Computed values

r2SCAN gives SrNi2In5 (Immm) a shear modulus of 35.5 GPa, an E of 90.4 GPa, a Poisson's ratio (μ) of 0.27, a density of 7.32 g/cm3, an inverse volume compressibility of 65.0 GPa and a universal anisotropy of 0.21.
r2SCAN predicts that Ba<sub>2</sub>CaCu<sub>4</sub>O<sub>8</sub> (Cmmm, No. 65) has a shear modulus of 41.8 GPa, an E of 111 GPa, a Poisson's ratio (μ) of 0.33, a density of 5.76 g/cm3, an inverse volume compressibility of 98.7 GPa and a universal anisotropy of 3.4.
r2SCAN gives ScMnCoB<sub>2</sub> (I-4m2, No. 119) a shear modulus of 102 GPa, an E of 258 GPa, a Poisson's ratio (μ) of 0.27, a density of 5.68 g/cm3, an inverse volume compressibility of 182 GPa and a universal anisotropy of 3.1.
r2SCAN predicts that Y<sub>3</sub>NiIn<sub>5</sub> (P-62m, No. 189) has a shear modulus of 47.6 GPa, an E of 118 GPa, a Poisson's ratio (μ) of 0.24, a density of 7.07 g/cm3, an inverse volume compressibility of 74.3 GPa and a universal anisotropy of 0.37.
r2SCAN+rVV10 gives SbP<sub>5</sub> (Cm, No. 8) a shear modulus of 16.9 GPa, an E of 41.0 GPa, a Poisson's ratio (μ) of 0.21, a density of 3.29 g/cm3, an inverse volume compressibility of 12.5 GPa and a universal anisotropy of 8.6.
r2SCAN predicts that ScFe5 (F-43m) has a shear modulus of 68.6 GPa, an E of 176 GPa, a Poisson's ratio (μ) of 0.28, a density of 6.75 g/cm3, an inverse volume compressibility of 133 GPa and a universal anisotropy of 0.05.
r2SCAN predicts that Sr<sub>2</sub>Ni<sub>4</sub>GeP<sub>3</sub> (P-4m2, No. 115) has a shear modulus of 60.9 GPa, an E of 154 GPa, a Poisson's ratio (μ) of 0.26, a density of 6.07 g/cm3, an inverse volume compressibility of 109 GPa and a universal anisotropy of 0.36.
r2SCAN+U gives InCr2VO6 (R3) a shear modulus of 94.0 GPa, an E of 246 GPa, a Poisson's ratio (μ) of 0.31, a density of 5.77 g/cm3, an inverse volume compressibility of 212 GPa and a universal anisotropy of 0.10.
r2SCAN+rVV10 gives Ba5P4 (Pnma) a shear modulus of 19.1 GPa, an E of 49.0 GPa, a Poisson's ratio (μ) of 0.28, a density of 4.64 g/cm3, an inverse volume compressibility of 36.9 GPa and a universal anisotropy of 0.49.
r2SCAN+U gives Mn<sub>4</sub>Ta<sub>2</sub>O<sub>9</sub> (Cc, No. 9) a shear modulus of 64.6 GPa, an E of 171 GPa, a Poisson's ratio (μ) of 0.32, a density of 6.89 g/cm3, an inverse volume compressibility of 160 GPa and a universal anisotropy of 0.15. In the lab, Mn4Ta2O9 (P-3c1) shows a bulk modulus of 153.3 GPa (powder, high-pressure synchrotron XRD). In the lab, Mn4Ta2O9 (hexagonal, Mn4Nb2O9 type, P-3c1) shows a density of 6.81 g/cm³ (X-ray density).
r2SCAN gives ThV<sub>2</sub>O<sub>6</sub>(SeO<sub>3</sub>) (Pbcm, No. 57) a shear modulus of 39.5 GPa, an E of 106 GPa, a Poisson's ratio (μ) of 0.34, a density of 5.18 g/cm3, an inverse volume compressibility of 107 GPa and a universal anisotropy of 1.1.
r2SCAN predicts that MoSi2-type Zr2Pd (I4/mmm) has a shear modulus of 50.2 GPa, an E of 133 GPa, a Poisson's ratio (μ) of 0.33, a density of 7.99 g/cm3, an inverse volume compressibility of 129 GPa and a universal anisotropy of 0.48. Experiment gives Zr2Pd (amorphous) a density of 7.85 g/cm³ (melt-spun metallic glass, nominal composition).